Simulation summary

formula, symmetry, system, functional, remark, highest Γ-point phonon frequency [cm⁻¹], experimental value
ordered Sn₀.₂₅Ge₀.₁₂₅Si₀.₆₂₅, Pm, -, DFT (PBEsol), without LO-TO splitting, 456, -
MoSbAs, Cmc2₁, -, DFT (PBEsol), without LO-TO splitting, 259, -
NiIrZrMg, F-43m, -, HSE06 hybrid DFT, without LO-TO splitting, 302, -
Cu₂Pt, Fm-3m, lattice parameters set to PtAl₂ values, r2SCAN meta-GGA, without LO-TO splitting, 160, -
IrV₂C, R3m, -, r2SCAN meta-GGA, without LO-TO splitting, 734, -
PtNiMoTa, Pmmm, -, DFT (PBEsol), without LO-TO splitting, 234, -
Ru2NiAl3, P-3m1, +1.5% biaxial strain in the (0001) plane, r2SCAN meta-GGA, without LO-TO splitting, 369, -
Sc2SrSnO6, R3, -, rigid-ion Morse (force field), without LO-TO splitting, 779, -
TlRb₂KCl₆, R-3, -, SG4, without LO-TO splitting, 247, -
chalcopyrite copper indium disulfide, I-42d, under biaxial strain of -1% in the (100) plane, r2SCAN meta-GGA, without LO-TO splitting, 323, unstrained CuInS2 (I-42d): highest zone-centre phonon 328 cm⁻¹ (infrared spectroscopy)
ordered GaTe₀.₅Se₀.₅, P4mm, -, MACE-MPA-0 (machine-learned potential), without LO-TO splitting, 163, -
SrPtAl2Si, I4mm, -, DFT (PBEsol), without LO-TO splitting, 348, -
CuPtLa₂, Amm2, "(100) in-plane biaxial strain of -3.6%, no out-of-plane cell relaxation", r2SCAN meta-GGA, without LO-TO splitting, 150, -
ScZrRh2, Fm-3m, -, r2SCAN meta-GGA, without LO-TO splitting, 245, -
stannite Cu2ZnSiTe4, I-42m, "+2.4% biaxial strain in the (100) plane, other dimensions held", r2SCAN meta-GGA, without LO-TO splitting, 329, -
TaNi, P4/nmm, +1.5% biaxial strain in the (001) plane, PET-MAD-S 1.6 (machine-learned potential), without LO-TO splitting, 230, -
Ba4PtP, P2/m, +0.5% biaxial strain in the (010) plane, HSE06 hybrid DFT, without LO-TO splitting, 205, -
LuCN₂F, Cmcm, -, DFT-LDA, without LO-TO splitting, 2131, -
AlBaNaH₆, F-43m, -, r2SCAN meta-GGA, without LO-TO splitting, 1546, -
tantalum disulphide, P-3m1, lattice parameters set to TaSe₂ values, rev-vdW-DF2, without LO-TO splitting, 344, "unstrained TaS2 (2H, P63/mmc): highest zone-centre phonon 400 cm⁻¹ (Raman spectroscopy)"
HfSSe, P3m1, at 0.5 GPa, rVV10, without LO-TO splitting, 311, -
ordered TaSi₀.₅Ge₀.₅, P2/m, -, PET-OMAD-S (machine-learned potential), without LO-TO splitting, 383, -
MoHfSe₂Te₂, P-3m1, -, optB88-vdW, without LO-TO splitting, 240, -
Al₂Ga₃P₃Sb₂, Imm2, under biaxial strain of -3% in the (001) plane, DFT (PBEsol), without LO-TO splitting, 425, -